First-principles data

A sheet of In6TeSSe4 (+1.6% uniaxial strain in its plane, at right angles to a shortest lattice vector) was studied in HSE06@PBE, where its computed band-gap energy equals 2.05 eV. TiTaW$_2$Mo$_4$ (space group No. 166) (under biaxial strain of +0.5% in the (0001) plane) was studied in PBEsol, where its computed band-gap energy equals 0.00 eV. ScCu$_2$AlO$_4$ (space group No. 164) was studied in GW (G0W0@PBE), where its computed band-gap energy equals 3.16 eV. Within r2SCAN, L1₁-ordered PtCu (+2% axial strain in the [0001] direction) is found to have a computed band-gap energy of 0.00 eV. IrCo2 (space group P3m1) (at 6 GPa) was studied in PBE, where its computed band-gap energy equals 0.00 eV. MnCo (space group No. 187) was studied in SCAN, where its computed band-gap energy equals 0.00 eV. In the lab, Si0.5Ge0.5 (alloy, amorphous) shows an optical gap of 1.45 eV (film, hydrogenated a-Si,Ge:H, about 50 at.% Ge, glow discharge, Tauc plot). SiGe (space group No. 8) (under biaxial strain of +0.8% in the (010) plane) was studied in r2SCAN, where its computed band-gap energy equals 0.63 eV. Within AM05, TlMnLaMoO6 (space group F-43m) (on the lattice of TlMgLaMoO6) is found to have a computed band-gap energy of 0.00 eV. Within RPBE, TeS$_2$ (space group No. 96) is found to have a computed band-gap energy of 0.95 eV. Measurements on SnSb (phase not stated) find a band gap of 0 eV (a metal, no gap). SnSb (space group No. 191) was studied in SCAN, where its computed band-gap energy equals 0.00 eV. As measured, MgZnO2 (alloy, P63mc) has a band gap of 4.5 eV (film). MgZnO$_2$ (space group No. 156) was studied in rSCAN, where its computed band-gap energy equals 2.13 eV. Si$_4$GeSn$_3$ (space group No. 3) (under biaxial strain of -3% in the (001) plane) was studied in PBE, where its computed band-gap energy equals 0.00 eV. CdZnV$_2$S$_7$ (space group No. 5) was studied in PBEsol, where its computed band-gap energy equals 0.40 eV. Within r2SCAN, NaLiSe2 (space group P3m1) is found to have a computed band-gap energy of 0.69 eV. Within LDA, ZnSnO$_2$ (space group No. 99) (keeping the CdSnO$_2$ lattice) is found to have a computed band-gap energy of 1.41 eV. Experiment gives TiO2 (TiO2(B)) a band gap of 3.0 eV (n-type). Within r²SCANh, TiO2 (space group P3221) is found to have a computed band-gap energy of 4.74 eV.